Computed values

## CrFe3Si4 (No. 229)
DFT (r2SCAN) results
volume: 10.5 Å³/atom

## ZnIn2Ga2As4Te (No. 1)
r2SCAN+rVV10 results
volume: 25.8 Å³/atom

## Co4Sn3Ge3Te6 (No. 148)
DFT (r2SCAN) results
volume: 22.4 Å³/atom

## (SF3)(BF4) (No. 62)
rev-vdW-DF2 results
volume: 13.2 Å³/atom
measured: volume 13.77 Å³/atom (diffraction)